zinc-blende ZnS / PBEsol on HSE06 bands with spin–orbit coupling / electron mobility at 300 K (mean over directions): 460.4 cm²/(V s) / electron mobility at 300 K (in the strained plane, on average): 460.4 cm²/(V s) / electron mobility at 300 K (normal to the strained plane): 460.4 cm²/(V s) / hole mobility at 300 K (mean over directions): 47.27 cm²/(V s) / hole mobility at 300 K (in the strained plane, on average): 47.27 cm²/(V s) / hole mobility at 300 K (normal to the strained plane): 47.27 cm²/(V s) [experimental value: electron mobility 140 cm²/(V s) (zincblende, 293 K), hole mobility 0.001 m²/(V s) (cubic, 298 K)]
hexagonal indium mononitride, -1.5% isotropic strain within the (0001) plane / PBEsol on HSE06 bands with spin–orbit coupling / electron mobility at 300 K (mean over directions): 4183 cm²/(V s) / electron mobility at 300 K (in the strained plane, on average): 3863 cm²/(V s) / electron mobility at 300 K (normal to the strained plane): 4822 cm²/(V s) / hole mobility at 300 K (mean over directions): 61.77 cm²/(V s) / hole mobility at 300 K (in the strained plane, on average): 67.54 cm²/(V s) / hole mobility at 300 K (normal to the strained plane): 50.22 cm²/(V s) [experimental value: unstrained InN (wurtzite, P63mc): electron mobility 3200 cm²/(V s), hole mobility 30 cm²/(V s) (300 K)]
B3 aluminium antimonide / PBEsol on HSE06 bands with spin–orbit coupling / electron mobility at 300 K (mean over directions): 342.7 cm²/(V s) / hole mobility at 300 K (mean over directions): 461.8 cm²/(V s) [experimental value: electron mobility 200 cm²/(V s) (295 K, Hall mobility), hole mobility 400 cm²/(V s) (zincblende, 300 K)]
wurtzite aluminium nitride, [11-20] axis strained uniaxially by -1.5% / PBEsol on HSE06 bands with spin–orbit coupling / electron mobility at 300 K (mean over directions): 808.6 cm²/(V s) / electron mobility at 300 K (along the stress): 903.8 cm²/(V s) / electron mobility at 300 K (across the stress, on average): 761.1 cm²/(V s) / hole mobility at 300 K (mean over directions): 56.34 cm²/(V s) / hole mobility at 300 K (along the stress): 22.05 cm²/(V s) / hole mobility at 300 K (across the stress, on average): 73.49 cm²/(V s) [experimental value: unstrained AlN (P63mc): electron mobility 426 cm²/(V s), hole mobility 14 cm²/(V s) (298 K)]